Calculated properties

AlPSiS [P3m1] | PBEsol on HSE06 bands + SOC | orientation-averaged electron mobility at 300 K 70.32 cm² V⁻¹ s⁻¹ | electron mobility in the ab plane at 300 K 64.12 cm² V⁻¹ s⁻¹ | mobility of electrons parallel to the c axis at T = 300 K 82.73 cm² V⁻¹ s⁻¹ | directionally averaged hole mobility at 300 K 69.64 cm² V⁻¹ s⁻¹ | hole mobility perpendicular to the c axis at 300 K 15.67 cm² V⁻¹ s⁻¹ | c-axis hole mobility at 300 K 177.6 cm² V⁻¹ s⁻¹
CsNaSn2O3 [C2] | DFT-LDA (remark: doubtful: it includes the strain energy of another functional's geometry) | formation energy -1.46 eV/atom
HgZn2SeTe2 [P3m1] | PET-MAD-S 1.6 (machine-learned potential) | second-order elastic constant C44 18.23 GPa | ν_VRH 0.319 | polycrystalline longitudinal elastic wave velocity vl 3.334 km s⁻¹ | transverse wave speed cT in a polycrystalline solid 1.719 km s⁻¹ | Debye temperature ΘD from the average sound velocity 187.1 K
AuNiS2 [R-3m] | SevenNet-l3i5 (machine-learned potential) | K0 99 GPa
tetragonal perovskite SrHfO3, (001) biaxial strain, ε∥ = +3%, ε⊥ = 0 | HSE06 hybrid DFT | calculated minimum direct band gap 5.553 eV [measured: SrHfO3 (Pnma): band gap = 6.1 eV (film, spectroscopic ellipsometry)]
eta-AuSn4 [Ccce], uniaxial [100] strain of +3%, laterally clamped | DFT (PBEsol) (remark: doubtful) | strain-induced change in total energy 6.219 meV/atom
BaPbC4N4S4 [C2] | DFT-LDA (remark: doubtful: it includes the strain energy of another functional's geometry) | formation energy -0.19 eV/atom
SrCaAuZn [Amm2] | r2SCAN meta-GGA | formation energy -0.53 eV/atom